DFT results

With vdW-DF3-opt1, we obtain for MgLiN [P42/mmc, no. 131] a formation energy of -0.67 eV/atom. With DFT-r2SCAN, we obtain for Ta8MnMo [P-1, no. 2] (at 2.5 GPa) a volume of 16.8 Å³/atom. With DFT-r2SCAN, we obtain for Ca4Cu [Pm-3m] a formation energy of 0.01 eV/atom. Calculations on CoGaGe [F-43m] with DFT-r2SCAN (remark: without LO-TO splitting) yield a highest zone-center phonon frequency of 225 cm-1. With DFT-HSE06, we obtain for Sc3In2N5 [Immm] a computed smallest direct gap of 2.304 eV. Calculations on AuH4WNS4 [I-4, no. 82] with rVV10 yield a mean electron effective mass of 2.41 m_e. Calculations on NaCl-type SrO (+2.25% uniaxial strain along [001], other dimensions held) with HSE06+BSE yield a binding energy of the lowest direct exciton of 0.436 eV, an energy of the lowest bright exciton of 4.395 eV and a refractive index at 589 nm with excitons of 2.072. When unstrained SrO (rock-salt, Fm-3m) is measured, the refractive index is 1.87 (at 589 nm). Calculations on MgHg2Zn2Se5 [I-4m2] with DFT-HSE06 (remark: without LO-TO splitting) yield a highest zone-center phonon frequency of 314 cm-1. With DFT-HSE06, we obtain for Al2Si2O7 [C2/m, no. 12] a computed band gap of 7.35 eV. Calculations on c-BP (-1.2% uniaxial strain along [001]) with GLLB-SC yield a computed band gap of 1.52 eV. Experimentally, unstrained BP (F-43m) has a band gap of 2.1 eV. With DFT-HSE06, we obtain for BiGeTe2 [R-3m, no. 166] a lowest optical phonon at the zone centre (negative if imaginary) of 21.99 cm⁻¹. Calculations on Ba2Ta2O7 [Imma, no. 74] with evGW0@r2SCAN yield a computed band gap of 4.81 eV.